Simulation summary

## Ag₄Li [Immm, #71]
optB86b-vdW results
DOS near EF (about ±0.2 eV): 0.265 states/eV per atom

## TiAl₂MnO₆ [R3, #146], under biaxial strain of -0.5% in the (0001) plane
AM05 results
remark: not the ground state
net magnetic moment μ: 0.5 μB/atom

## Cs2FeF6 [P-3m1], spins ferromagnetic
DFT (r2SCAN) results
DOS near EF (about ±0.4 eV): 0.310 states/eV per atom
spin polarization near the Fermi level: 100 %
highest spin magnetic moment among all atomic sites: 3.508 μ_B

## IrPtGeSi [Pm, #6], under biaxial strain of -1.5% in the (010) plane
PET-OMAD-S (machine-learned potential) results
average volume per atom: 15 Å³/atom

## Mn₄WTa₅ [P4/mmm, #123], at a pressure of 3 GPa
DFT-PBEsol results
DOS near EF (about ±0.2 eV): 0.509 states/eV per atom

## InAlNi₂Ca [I-4m2, #119]
hybrid DFT (HSE06) results
calculated bandgap: 0.0 eV

## alpha-Mg₂C₃
MACE-MPA-0 (machine-learned potential) results
average volume per atom: 13 Å³/atom

## Hg₃CdTe₄ [I-42m, #121]
SevenNet-0 (machine-learned potential) results
G_VRH: 9.28 GPa
Young's modulus (Voigt–Reuss–Hill average): 25.47 GPa
single-crystal elastic constant C11: 40.52 GPa
single-crystal elastic constant C12: 29.85 GPa
single-crystal elastic constant C13: 29.82 GPa
single-crystal elastic constant C33: 40.55 GPa

## AgWSr₂O₆ [C2/m, #12]
PET-MAD-S 1.6 (machine-learned potential) results
incompressibility: 108 GPa

## TaFePb₂O₆ [P4/mmm, #123]
hybrid DFT (HSE06) results
remark: not the ground state
highest spin magnetic moment among all atomic sites: 4.259 μ_B
experiment: TaFePb2O6 (alloy, R3m): ordered moment = 3.08 μB (for Fe, 10 K, neutron powder diffraction)

## CdK₂Cs₂AsP [R-3m, #166], ordered R-3m structure with 0% unlike-atom pairs
PET-OMAD-S (machine-learned potential) results
average volume per atom: 41 Å³/atom

## Al₂OTe₂ [Imm2, #44]
hybrid DFT (HSE06) results
calculated bandgap: 3.3 eV